Task: estimate the GW (G0W0 from PBE) result for InPS2Te2 [C2] (-3% (001) biaxial strain, out-of-plane dimension fixed).
Answer: calculated band gap 0.58 eV

Q: What does LDA give for zinc-blende beryllium selenide?
A: The calculated band gap is 2.39 eV.
As measured, it has a band gap of 4.0 eV.

Task: estimate the GW (G0W0 from PBE) result for cubic perovskite lead metastannate [Pm-3m] (at p = 8 GPa).
Answer: calculated band gap 3.43 eV
In the lab, PbSnO3 (Fd-3m) at ambient pressure shows a band gap of 2.8 eV (powder, UV-vis diffuse reflectance).

Task: estimate the HSE06@PBE result for InAlP2 [P3m1] (+2% uniaxial strain along [1-100]).
Answer: calculated band gap 1.67 eV
Measurements on Al0.5In0.5P (alloy, F-43m) find a smallest direct gap of 2.69 eV (film, 5 K).

Q: What does HSE06@PBE give for Cd6STe5 [Cm]?
A: The calculated band gap is 1.10 eV.

Q: What does PBEsol give for Al3Pt2 [P-3m1]?
A: The calculated band gap is 0.00 eV.

Task: estimate the PBE result for GeSi3O8 [P2/m] (-3.6% uniaxial strain along [100]).
Answer: calculated band gap 3.62 eV

Task: estimate the SCAN result for scheelite strontium tungstate.
Answer: calculated band gap 4.88 eV

Task: estimate the HSE03 result for B2NP [R3m].
Answer: calculated band gap 0.73 eV

Task: estimate the r²SCAN+rVV10 result for h-boron nitride [P63/mmc] (under biaxial strain of +0.75% in the (0001) plane).
Answer: calculated band gap 4.05 eV
Experimentally, unstrained BN (hexagonal, P63/mmc) has a band gap of 5.95 eV (single crystal, direct, estimated from experiment).

Q: What does HSEsol give for a sheet of Ga2Sb4Te9 (remark: doubtful: the step to a band edge, which was taken from another method's bands, may not hold here)?
A: The calculated band gap is 0.45 eV.

Task: estimate the HSE06 result for a sheet of GeSb2Se4 (remark: doubtful: the step to a band edge, which was taken from another method's bands, may not hold here).
Answer: calculated band gap 0.48 eV

Q: What does HSE06@PBE give for barium aluminum niobate [Fm-3m]?
A: The calculated band gap is 4.87 eV.

Q: What does HSE06@PBE give for a sheet of Mo2S3Te (-1.5% biaxial strain in its plane)?
A: The calculated band gap is 1.96 eV.

Q: What does r²SCAN+rVV10 give for La2MgIn9 [P-3m1] (-3% biaxial strain in the (0001) plane)?
A: The calculated band gap is 0.00 eV.

Q: What does PBE give for Hg4S2SeTe [P1] (P1 order with 58% unlike pairs)?
A: The calculated band gap is 0.00 eV.